rock-salt LaTe (space group Fm-3m)
functional: PBEsol
dimensionless electron–phonon coupling λel-ph: 0.412
electron mean free path (EMFP) at 300 K: 5.993 nm

ScP (space group Fm-3m, cubic), constrained to the ScAs lattice
functional: PBEsol
electronic DOS in a window of about ±0.2 eV centered on the Fermi energy: 0.131 states/eV per atom
VRH shear modulus G: 54.86 GPa
isotropic Young's modulus in the Voigt–Reuss–Hill (VRH) scheme: 131.4 GPa
second-order elastic constant C11: 160.2 GPa
second-order elastic constant C12: 28.58 GPa
second-order elastic constant C44: 48.58 GPa

diamond cubic Si (space group Fd-3m, cubic)
functional: rSCAN
cell volume per atom: 20 Å3/atom
experiment: volume 20.02 Å³/atom (300 K, diffraction)

NaCl-type LaP
functional: PBEsol
calculated bandgap energy: 0.0 eV

ordered Cs0.75K0.25Cl (space group Pm-3m, cubic)
functional: PBEsol
VRH shear modulus G: 7.13 GPa
isotropic Young's modulus in the Voigt–Reuss–Hill (VRH) scheme: 18.51 GPa
maximum phonon frequency at Γ (simulation cell): 123.0 cm^-1
ΔH_mix relative to KCl (Fm-3m) and CsCl (Fm-3m): 24.26 meV per atom
ν (Hill average): 0.298
vL (polycrystal): 2.839 km/s

LaIn3 (space group Pm-3m)
functional: PBEsol
compression modulus: 59 GPa

rock-salt SrSe, ε_[110] = -0.8%, uniaxial
functional: PBEsol
compression modulus: 46 GPa
experiment: unstrained SrSe (Fm-3m): bulk modulus 46.7 GPa (298 K, isothermal)

CaMg2Bi2 (space group P-3m1, trigonal)
functional: PBEsol
directional harmonic mean hole mass ⟨1/mh*⟩⁻¹: 0.093 m_e
experiment: hole mass 0.46 m_e (single crystal, density-of-states mass from room-temperature Seebeck and Hall data)